First-principles data

InAlTe₃ (P2₁/m, no. 11), +1.2% shear strain between [010] and [001]; rVV10 (remark: without LO-TO splitting); highest Γ-point phonon frequency: 370 cm^-1
Ca4Si2Se7S (Pm), -0.8% biaxial strain in the (100) plane; PBEsol (remark: without LO-TO splitting); highest Γ-point phonon frequency: 477 cm^-1
Cd2Hg3S5 (R3m); PBEsol (remark: without LO-TO splitting); highest Γ-point phonon frequency: 288 cm^-1
ScZr₄Mg (Cmmm, no. 65); PBEsol (remark: without LO-TO splitting); highest Γ-point phonon frequency: 263 cm^-1
V2IrC (R3m), +0.5% uniaxial strain along [11-20]; PBEsol (remark: without LO-TO splitting); highest Γ-point phonon frequency: 757 cm^-1
SrPdCuZn (R3m, no. 160); PET-OMAD-S (machine-learned potential) (remark: without LO-TO splitting); highest Γ-point phonon frequency: 219 cm^-1
CdY₂PbO₆ (R3, no. 146); HSE06 (remark: without LO-TO splitting); highest Γ-point phonon frequency: 584 cm^-1
Na₂PbCdCl₆ (R3, no. 146), +1.5% uniaxial strain along [1-100], other dimensions held; PBEsol (remark: without LO-TO splitting); highest Γ-point phonon frequency: 242 cm^-1
2H-NbS₂ (P6₃/mmc, no. 194), +2.25% shear strain between [1-100] and [0001]; GFN1-xTB (tight binding) (remark: doubtful: it relaxed to a cell whose proportions differ from the given one's by over 8%; without LO-TO splitting); highest Γ-point phonon frequency: 353 cm^-1; vs experiment: unstrained NbS2 (3-layer polytype, R3m): highest zone-centre phonon 450 cm⁻¹ (Raman spectroscopy)
Cd₂Ge₂AsP₃ (C2, no. 5), +2% uniaxial strain along [100], other dimensions held; PBEsol (remark: without LO-TO splitting); highest Γ-point phonon frequency: 355 cm^-1
Rb₂GeSeTe (P2₁/m, no. 11); PBEsol (remark: without LO-TO splitting); highest Γ-point phonon frequency: 250 cm^-1
Fe₅Ir (C2/m, no. 12); PBEsol (remark: without LO-TO splitting); highest Γ-point phonon frequency: 324 cm^-1
Mg₂CuGaSe₄ (I4̄2m, no. 121), +2.4% uniaxial strain along [110], other dimensions held; r2SCAN (remark: without LO-TO splitting); highest Γ-point phonon frequency: 293 cm^-1
InSc₃SeTe₅ (R3m, no. 160); r2SCAN+D3(BJ) (remark: without LO-TO splitting); highest Γ-point phonon frequency: 260 cm^-1
Ga₃Al₄As₇ (R3m, no. 160); r2SCAN (remark: without LO-TO splitting); highest Γ-point phonon frequency: 388 cm^-1
Pd₂NiGe₄ (R3̄m, no. 166); r2SCAN (remark: without LO-TO splitting); highest Γ-point phonon frequency: 281 cm^-1